Calculated properties

Formula	Symmetry	System	experiment	Method	Remark	Result
HfO2: monoclinic HfO2 with 3 H added, in charge state +1, structure 74d034	-	-	-	our DFT code (PBEsol)	-	E − E_initial -0.25 eV
SrLa2S3F2	P4/nmm	-	-	DFT-r2SCAN	-	magnetic moment per atom 0.00 μB/atom
CsC6	P63/mmc	-	-	r2SCAN+rVV10	-	E_form -0.09 eV per atom
VCr	P4/nmm	(1 1 0)-oriented surface, nonmagnetic calculation	-	DFT-PBE	-	work function 4.69 eV
Mg2GeO4	Fd-3m	-	volume = 10.01 Å³/atom (diffraction)	DFT-r2SCAN	-	volume per atom 10.0 Å3/atom
CrTiO5	P4/n	-	-	DD-r2SCANH	-	theoretical band gap Eg 2.97 eV
silicon grown at 900 °C with boron and arsenic doping concentrations of 10^20.63 and 10^20.3 cm⁻³	-	-	-	VASP (PBEsol)	-	base-10 logarithm of the hole concentration per cm³ 20.36; acceptor binding energy 0.0263 eV; log10 dopant solubility [cm^-3] 19.84; supersaturation of the dopant 0.284 eV
NiGa	P2_13	-	NiGa (Pm-3m): volume = 12.09 Å³/atom (diffraction)	DFT-r2SCAN	-	volume per atom 12.2 Å3/atom
4H-SiC with 4 C added and 1 Si removed (q = −2, structure 398179)	-	-	-	DFT-r2SCAN	-	E − E_initial -9.52 eV
sulvanite-type copper tantalum telluride	-	-	-	DFT-r2SCAN	-	volume per atom 26.5 Å3/atom
four-coordinate O with Nb and Ga neighbors in Y2O3 (Δμ(O) = −3 eV)	-	-	-	VASP (PBEsol, Makov-Payne)	Fermi level 2 eV below the conduction edge	defect formation energy (DFE) 0.0620 eV
FeRu3Si4	P4/mmm	-	-	DFT-r2SCAN	-	density ρ 8.25 g cm⁻³; cohesive energy per atom 5.81 eV per atom; density of states at the Fermi level 0.204 per eV per atom